LiBSe2 [I-42d] by r²SCAN+D3(BJ)-ATM => cell volume per atom 17.5 Å3/atom
hexagonal rubidium cadmium chloride [P63/mmc] by HSE06 => cell volume per atom 30.2 Å3/atom [expt.: RbCdCl3 (Pnma): volume 26.90 Å³/atom (diffraction)]
tetragonal titanium orthosilicate [I-4m2] by mBEEF => cell volume per atom 10.0 Å3/atom
orthorhombic CGe2Si2Sn3 [Amm2] by PET-MAD-S 1.6 (machine-learned potential) => cell volume per atom 23.1 Å3/atom
trigonal CaMgO8S2 [P-3m1] by HSE06 => cell volume per atom 12.4 Å3/atom
hexagonal dihafnium sulfide [P63/mmc], +2.4% uniaxial strain along [11-20] by HSE06 => cell volume per atom 19.6 Å3/atom
Ruddlesden-Popper strontium orthotitanate [I4/mmm] by r²SCAN+D3(BJ)-ATM => cell volume per atom 13.5 Å3/atom [expt.: volume 13.58 Å³/atom (diffraction)]
tetragonal CaMgPb [P4/nmm], at 2 GPa by HSE06 => cell volume per atom 27.1 Å3/atom
trigonal ordered Hg0.375Zn0.625S0.625Se0.375 [P3m1], -2.4% biaxial strain in the (0001) plane by r²SCAN+rVV10 => cell volume per atom 22.0 Å3/atom
monoclinic LuNbSe4 [P2/c] by PET-MAD-S 1.6 (machine-learned potential) => cell volume per atom 24.4 Å3/atom
skippenite (Bi2Se2Te) [R-3m] by PBEsol+D3(BJ) => cell volume per atom 28.2 Å3/atom [expt.: volume 29.43 Å³/atom (diffraction)]
triclinic AsNb4O16Sb3 [P1] by GGA-PBEsol => cell volume per atom 13.4 Å3/atom